Simulation summary

| Formula | Symmetry | System | Method | Remark | Result | experiment |
|---|---|---|---|---|---|---|
| zirconium nickel silicide Zr$_3$Ni$_6$Si$_2$ | Im$\bar{3}$m | - | r²SCAN | the magnetic order is undecided | maximum local magnetic moment 0.15 Bohr magnetons; saturation magnetic polarisation J$_s$ 0.07 T; Fermi-level spin polarization magnitude 35 %; energy gain of the FM state over the most stable alternative spin configuration 3 meV per magnetic atom | - |
| calcium aluminum thorium oxide CaAl$_2$ThO$_6$ | Pmn2$_1$ | - | r²SCAN | - | magnetization M 0.00 Bohr magnetons per atom | - |
| strontium yttrium scandium sulfide SrY$_3$Sc$_4$S$_8$ | P2/m | - | r²SCAN | - | surface energy γ of the lowest-energy face in its most stable termination 0.53 J/m2; electron work function for the energetically most favorable surface orientation and termination 1.99 eV | - |
| tantalum gold nitride Ta$_6$Au$_3$N$_2$ | P6$_3$/mcm | - | r²SCAN | - | atomic volume 15.4 Å3/atom | - |
| RhSn$_{12}$Ge$_3$O$_{31}$F | Fmm2 | - | HSE | - | atomic volume 11.5 Å3/atom | - |
| Ca$_5$Sn$_2$ intermetallic | Cccm | - | r²SCAN | - | volumetric mass density 3.20 g cm⁻³; energy above the lowest-energy combination of other phases 50 meV per atom; cohesive energy per atom 3.02 eV per atom | - |
| BaCu$_2$SiS$_4$ | I$\bar{4}$2m | - | r²SCAN | - | volumetric mass density 4.20 g cm⁻³; energy above the lowest-energy combination of other phases 59 meV per atom; cohesive energy per atom 4.33 eV per atom | - |
| manganese cobalt copper antimonide Mn$_2$Co$_2$CuSb$_2$ | P$\bar{4}$m2 | - | r²SCAN | the magnetic order is undecided | maximum local magnetic moment 3.86 Bohr magnetons; saturation magnetic polarisation J$_s$ 0.00 T; Fermi-level spin polarization magnitude 0.00 %; energy gain of the FM state over the most stable alternative spin configuration -1 meV per magnetic atom | - |
| yttrium bismuth oxide YBi$_3$O$_6$ | P2$_1$ | - | HSE | - | calculated minimum vertical gap between the valence and conduction bands 3.21 eV | - |
| Ti2MoCo6Ni3 | R3m | - | r²SCAN | - | heat of formation -0.15 eV per atom | - |
| Co$_3$Ni intermetallic | Pm$\bar{3}$m | - | r²SCAN | - | heat of formation -0.01 eV per atom | - |
| Y2Se3 | Pnma | - | r2SCAN+rVV10 | - | heat of formation -2.19 eV per atom | - |
| Ca2O(O2) | P2/c | - | r2SCAN+rVV10 | - | shear modulus G 57 GPa; elastic modulus 146 GPa | - |
| Bi5Ru2O12 | C2/m | (10-1) surface | r²SCAN | - | valence band maximum below the vacuum level 4.38 eV | - |
| TlAlAs$_2$S$_5$ | P1 | - | r²SCAN | - | shear modulus G 7 GPa; elastic modulus 19 GPa | - |
| indium titanium sulfide InTiS$_2$ | R$\bar{3}$m | spin-restricted | r²SCAN | - | atomic volume 21.4 Å3/atom | - |
| KTiO$_2$(OH)·H$_2$O | P1 | - | HSE | - | calculated energy gap 5.62 eV | - |
| SrCuGa intermetallic | P2$_1$3 | - | r²SCAN | - | heat of formation -0.34 eV per atom | - |
| TaNb4S4 | I4/m | - | r²SCAN | - | B$_0$ 146 GPa | - |
| CuGeSbI$_3$ | P$\bar{3}$m1 | - | r²SCAN | - | magnetization M 0.00 Bohr magnetons per atom | - |
| copper beryllium scandium oxide CuBe$_2$ScO$_4$ | P$\bar{3}$m1 | - | r²SCAN | - | volumetric mass density 4.13 g cm⁻³; cohesive energy per atom 5.99 eV per atom | - |
| 2H-TaTe2 | P63/mmc | - | r2SCAN+rVV10 | - | magnetization M 0.00 Bohr magnetons per atom | - |
| nickel boride NiB | Pnma | (210) surface plane | the study of adsorption in HSE06+D4 (starting from r2SCAN's structures) | - | HSE06+D4 adsorption energy of hydrogen -0.48 eV; E$_{ads}$ of CO (HSE06+D4) -1.43 eV; HSE06+D4 adsorption energy difference ΔE_H* − ΔE_CO* 0.95 eV | - |
| Cu$_3$MoAsSe$_3$ | I$\bar{4}$3m | - | r²SCAN | - | magnetization M 0.00 Bohr magnetons per atom | - |
| CuHg$_2$BS$_4$ | I$\bar{4}$ | - | DD-RSH-CAM with spin-orbit coupling | - | calculated energy gap 1.49 eV | - |
| TlLaTe2 | R-3m | - | r2SCAN+rVV10 | - | atomic volume 37.5 Å3/atom | - |
| tantalum cobalt silicide TaCoSi | F$\bar{4}$3m | - | r2SCANh | - | heat of formation -0.56 eV per atom | - |
| zinc tin nitride ZnSnN$_2$ | Pmc2$_1$ | - | r2SCAN+rVV10 | - | magnetization M 0.00 Bohr magnetons per atom | - |
| cesium rubidium copper arsenide CsRbCuAs | Pmn2$_1$ | neutral point defect Vac$_{Cu}$ | r²SCAN | - | total magnetic moment difference (cell with one vacancy minus perfect cell) 0.00 Bohr magnetons | - |
| Sr$_2$AlAsO$_6$ | Fm$\bar{3}$m | - | HSE | - | calculated energy gap 3.26 eV | - |
| calcium iridium oxide CaIrO$_3$ | R$\bar{3}$ | - | r²SCAN | - | B$_0$ 153 GPa | CaIrO3 (Cmcm): bulk modulus 181 GPa (single crystal, single-crystal compression to 8 GPa) |
| NaSrCu$_2$ScTiS$_6$ | P2$_1$ | - | r2SCAN+rVV10 | - | magnetization M 0.00 Bohr magnetons per atom | - |